Computed values

formula; space group; case; theory; average volume per atom [Å³ per atom]; experiment
β-cristobalite-type germanium oxide; #122; biaxial ε_∥ = +1%, (001) plane; WC; 16.2; unstrained GeO2 (P42/mnm): volume = 9.22 Å³/atom (diffraction)
AuGaSe2; #84; -; r2SCAN meta-GGA; 30.8; -
Al6P5As; #21; +1.6% [010] uniaxial strain; DFT (PBEsol); 21.0; -
Pb2SnSSe2; #164; biaxial ε_∥ = +1%, (10-10) plane; HISS; 27.8; -
MnRhPtAl; #216; -; HSE06 hybrid DFT; 14.2; -
Y4Sc2C3; C2/m; -; DFT-LDA; 20.0; -
SeOF2; P21/m; at 4 GPa; rVV10; 13.4; SeOF2 (Pca21) at ambient pressure: volume = 16.44 Å³/atom (diffraction)
LaAu5; #191; -; r2SCAN+D3(BJ); 20.8; -
TaNbCo6Al4; #139; biaxial ε_∥ = -0.75%, (001) plane; r2SCAN+rVV10; 11.9; -
Ta5Ru; #65; -; SG4; 16.9; -
D019 Ti3In; -; -; vdW-DF-cx; 17.5; -
CuAl5O8; F-43m; -; PBEsol+D3(BJ); 9.1; -
Hf2ZrAlC4; #47; -; PET-OMAD-S (machine-learned potential); 11.9; -
SbGaS3; #161; -; PET-OMat-S (machine-learned potential); 22.9; -
Mg2BiS; #166; -; SevenNet-l3i5 (machine-learned potential); 22.8; -
PdPtGe; P63mc; -; MS1; 15.6; -
Mg2TiSe4; #227; under 1.5 GPa pressure; DFT (PBEsol); 22.6; -
1T-hafnium disulphide; #164; -; r2SCAN+rVV10; 22.3; -
NiAs-type AlP; P63/mmc; -; r2SCAN meta-GGA; 16.0; -
NbWRu6Si4; #139; -; DFT (PBEsol); 13.1; -
PbO2 (lead(IV) oxide); #62; -; DFT (PBEsol); 13.4; PbO2 (P42/mnm): volume = 13.88 Å³/atom (diffraction)
YAuAgIn; F-43m; -; r2SCAN meta-GGA; 20.9; -
HfZr2S6; #162; -; r2SCAN+D3(BJ); 22.6; -
AlBN2; #160; under 6 GPa pressure; r2SCAN meta-GGA; 8.0; -